{"formula": "rutile TiO2", "case": "+2.4% biaxial strain in the (001) plane", "xc": "GGA-PBEsol", "energy relative to the unstrained cell [meV/atom]": 12.33, "mean in-plane stress, positive in tension [GPa]": 8.001}
{"formula": "K2NiF4-type Sr2HfO4", "case": "-0.8% biaxial strain in the (100) plane", "xc": "HSE06@PBE", "computed smallest direct gap [eV]": 5.607}
{"formula": "beta-LiAl", "sg": "Fd-3m, No. 227", "xc": "r2SCAN meta-GGA", "remark": "without LO-TO splitting", "top optical phonon [cm⁻¹]": 364}
{"formula": "HfSe2", "sg": "P2_1/c, No. 14", "case": "+1% biaxial strain in the (100) plane", "xc": "HSE06@PBE", "computed band gap [eV]": 1.36, "expt.": "unstrained HfSe2 (P-3m1): band gap = 1.1 eV"}
{"formula": "PtPb3S4", "sg": "Cmmm", "xc": "GGA-PBEsol", "density [g/cm³]": 8.253, "mean distance to the nearest neighbour [Å]": 2.636, "lattice constant a [Å]": 8.232, "lattice constant b [Å]": 12.37, "lattice constant c [Å]": 3.735, "mean distance from the Pt site to its 6 nearest neighbours [Å]": 2.721}
{"formula": "Al", "sg": "Fm-3m", "xc": "GGA-PBE", "remark": "doubtful", "mean Fermi velocity [10⁵ m/s]": 14.34}
{"formula": "wurtzite BN", "case": "-2.4% uniaxial strain along [1-100]", "xc": "GGA-PBE", "mean electron mass [electron masses]": 0.42}
{"formula": "EuAl2Si2", "sg": "P-3m1", "case": "+1% uniaxial strain along [0001]", "xc": "WC", "net moment [μB per atom]": 1.37, "expt.": "unstrained EuAl2Si2 (P-3m1): saturation moment per atom = 1.4 μB (single crystal, in a saturating field, 2 K, SQUID magnetisation)"}
{"formula": "inverse perovskite Ba3PbO", "case": "-0.8% biaxial strain in the (001) plane", "xc": "B3LYP", "computed smallest direct gap [eV]": 0.536}
{"formula": "VW3S4Se4", "sg": "P3m1, No. 156", "xc": "PBE+D3(BJ)", "net moment [μB per atom]": 0.07}
{"formula": "InSbSe3", "case": "isolated sheet", "xc": "GGA-PBE", "remark": "doubtful", "electron affinity [eV]": 4.28}
{"formula": "D023 HfAl3", "case": "at 5 GPa", "xc": "LAK", "density of states within about 0.2 eV of the Fermi level [states/eV per atom]": 0.262}
{"formula": "Sc2V3BiO9", "sg": "Cmc2_1, No. 36", "xc": "PBE+U", "largest spin moment on one atom [μB]": 1.850}
{"formula": "Cd2Be2S3Se", "sg": "Pmm2, No. 25", "xc": "PBE+D3", "mean electron mass [electron masses]": 0.21}
{"formula": "Ta3N5", "sg": "Cmcm, No. 63", "case": "-2% biaxial strain in the (001) plane", "xc": "GGA-PBEsol", "volume [Å³ per atom]": 12.4, "expt.": "unstrained Ta3N5 (Cmcm): volume = 12.82 Å³/atom (diffraction)"}
{"formula": "Li4TiS3O", "sg": "Cmc2_1, No. 36", "xc": "GGA-PBE", "volume [Å³ per atom]": 16.8}
{"formula": "SnWO5", "sg": "Pm, No. 6", "case": "at 4 GPa", "xc": "GGA-PBE", "lattice constant a [Å]": 3.774, "lattice constant b [Å]": 3.771, "lattice constant c [Å]": 6.641, "density [g/cm³]": 6.750, "mean distance to the nearest neighbour [Å]": 1.906, "shortest distance from O to its first shell of neighbours [Å]": 1.807}
{"formula": "Zr3Ti4N7", "sg": "C2/m, No. 12", "case": "-0.8% uniaxial strain along [001]", "xc": "GGA-PBEsol", "lattice constant a [Å]": 10.27, "lattice constant b [Å]": 3.093, "lattice constant c [Å]": 9.211, "density [g/cm³]": 6.427, "mean distance to the nearest neighbour [Å]": 2.135, "shortest distance from N to its first shell of neighbours [Å]": 2.112}
{"formula": "B33 CuZr", "xc": "RPBE", "computed band gap [eV]": 0.00}
{"formula": "Ge", "sg": "P43212", "case": "+2.4% uniaxial strain along [110]", "xc": "Tersoff (force field)", "remark": "without LO-TO splitting", "top optical phonon [cm⁻¹]": 288, "expt.": "unstrained Ge (diamond type, Fd-3m): highest zone-centre phonon = 301 cm⁻¹ (Raman scattering)"}
{"formula": "ordered MgSe0.25Te0.75", "sg": "P3m1, No. 156", "xc": "SCAN", "energy of formation [eV per atom]": -1.09}
{"formula": "ordered AlSe0.5S0.5", "sg": "P-6m2, No. 187", "case": "+1.6% biaxial strain in the (0001) plane, other dimensions held", "xc": "PBE+D3(BJ)", "energy relative to the unstrained cell [meV/atom]": 4.118, "mean in-plane stress, positive in tension [GPa]": 1.948}
{"formula": "LiAg3Pd2H4", "sg": "Amm2", "case": "+1% uniaxial strain along [100]", "xc": "GGA-PBE", "computed band gap [eV]": 0.00}
{"formula": "V6O13", "sg": "C2/m, No. 12", "case": "-1.5% biaxial strain in the (001) plane, other dimensions held", "xc": "GGA-PBE", "remark": "doubtful", "energy relative to the unstrained cell [meV/atom]": 7.878}